Simulation summary

When zero-dimensional perovskite Cs4PbBr6 (R-3c) is calculated with r2SCAN+rVV10, corrected for spin-orbit coupling, the enthalpy of formation is -1.8 eV/atom.
Experimentally, Ga4GePb4S12 (P-421c) has a = 12.673, c = 6.128 Å. We ran r2SCAN-L on Ga$_{4}$GePb$_{4}$S$_{12}$ (P-42$_{1}$c) and found that its unit cell dimension a is 12.803 Å and its lattice constant c is 6.183 Å.
As measured, Hf (P63/mmc) has a C33 of 196.9 GPa (hcp, single crystal, 298 K, contains 4.1 mass% Zr), a C44 of 55.7 GPa (hcp, 298 K) and a C66 of 51.9 GPa (hexagonal, single crystal, 298 K). We ran BLYP on hcp Hf (P63/mmc) and found that its C33 is 178 GPa, its C44 is 46.3 GPa and its C66 is 50.0 GPa.
As measured, Sc (P63/mmc) has a bulk modulus of 56.6 GPa (α, close-packed hexagonal, 300 K). When hcp scandium (P6$_{3}$/mmc) is calculated with r2SCANh, the bulk modulus is 59 GPa.
Experiment gives ZrO2 (P21/c) a bulk modulus of 187 GPa (single crystal, average of single-crystal elastic constants from Brillouin scattering). When monoclinic ZrO2 (P21/c) is calculated with r2SCAN, Reuss's bound, as under hydrostatic pressure, the bulk modulus is 175 GPa.
We ran optB86b-vdW on strontium hexaboride (SrB$_{6}$) (Pm-3m) and found that its mean atomic volume is 10 A^3/atom.
Experimentally, LaGaO3 (Pnma) has a band gap of 4.4 eV (orthorhombic perovskite). We ran QSGW with the vertex on orthorhombic lanthanum gallate (Pnma) (with r2SCAN cell and atomic positions) and found that its theoretical band gap E$_{g}$ is 6.9 eV.
Experiment gives KCl (Fm-3m) a formation enthalpy of -437 kJ/mol (298 K). We ran MS2 on sylvite (potassium chloride) and found that its enthalpy of formation is -2.1 eV/atom.
In experiments on La2Zr2O7 (Fd-3m), the volume is 14.35 Å³/atom (diffraction). When pyrochlore-type lanthanum zirconate is calculated with HSE06+D3, the mean atomic volume is 14 A^3/atom.
Experiment gives Tl2O (R-3m) a volume of 22.51 Å³/atom (diffraction). We ran r2SCANh on thallium(I) oxide (Tl$_{2}$O) (R-3m) and found that its mean atomic volume is 24 A^3/atom.
As measured, RuSe2 (Pa-3) has a band gap of 0.9 eV. We ran HSE06+D3 on RuSe2 (Pa-3) and found that its theoretical band gap E$_{g}$ is 1.4 eV.
When spinel manganese ferrite (r2SCAN+U relaxed structure) is calculated with HLE17, the theoretical smallest direct band-gap energy E$_{g}$,dir is 0.52 eV.
We ran GGA-PBE on AsNb$_{2}$Rb$_{3}$Se$_{11}$ (Cc) and found that its enthalpy of formation is -0.8 eV/atom.
In the lab, TbO2 (Fm-3m) shows an ordered moment of 6.25 μB (for Tb). When fluorite TbO2 (Fm-3m) (4f electrons in the valence) is calculated with HSEsol, the local spin moment on Tb is 6.61 μ_B.
Measurements on TlCuSe2 (I-42d) find a volume of 24.81 Å³/atom (diffraction). When TlCuSe2 (I-42d) is calculated with LAK, the mean atomic volume is 27 A^3/atom.
We ran PBE0 on URu2Si2 (I4/mmm) and found that its enthalpy of formation is -1.1 eV/atom.